Calculated properties

r²SCAN+rVV10 predicts that In2Sn2S5 (Pmmn, #59) has a cell volume per atom of 24.3 Å³ per atom.
r²SCAN predicts that ScAlB2O6 (C2/c, #15) has a cell volume per atom of 8.1 Å³ per atom.
r²SCAN+U predicts that monoclinic WO2 (P21/c) has a cell volume per atom of 11.3 Å³ per atom. In experiments on it, the volume is 11.09 Å³/atom (diffraction).
r²SCAN gives Ca5CAs2 (P-62m, #189) a cell volume per atom of 27.6 Å³ per atom.
r²SCAN gives Sr2Mg3S5 (C2/m, #12) a cell volume per atom of 21.8 Å³ per atom.
r²SCAN+U gives Cu2NiO3 (P-1, #2) a cell volume per atom of 10.0 Å³ per atom.
r²SCAN+rVV10 gives NaRh2NbO6 (Pnma) a cell volume per atom of 11.2 Å³ per atom.
r²SCAN+rVV10 predicts that BiGaTiS5 (P2_12_12_1, #19) has a cell volume per atom of 21.7 Å³ per atom.
r²SCAN predicts that Ba4Mn2TiSbO11 (I4_1md, #109) has a cell volume per atom of 14.0 Å³ per atom.
r²SCAN predicts that Ba3SrCu2Se4 (P3, #143) has a cell volume per atom of 30.2 Å³ per atom.
r²SCAN+rVV10 predicts that ZnAl2GeSe6 (Cc, #9) has a cell volume per atom of 26.7 Å³ per atom.
r²SCAN+U+rVV10 predicts that Bi2NiHfO6 (P2_1/c, #14) has a cell volume per atom of 12.7 Å³ per atom.
r²SCAN+rVV10 gives Te4SO4 (P-1, #2) (nonmagnetic calculation) a cell volume per atom of 21.5 Å³ per atom.
r²SCANh predicts that anti-bixbyite Mg3Sb2 has a cell volume per atom of 29.4 Å³ per atom. Experiment gives Mg3Sb2 (P-3m1) a volume of 26.18 Å³/atom (diffraction).
r²SCAN predicts that Cu2ZrO5 (P21/m) has a cell volume per atom of 11.8 Å³ per atom.
r²SCAN+rVV10 predicts that VSb3S6 (Cmcm, #63) has a cell volume per atom of 25.9 Å³ per atom.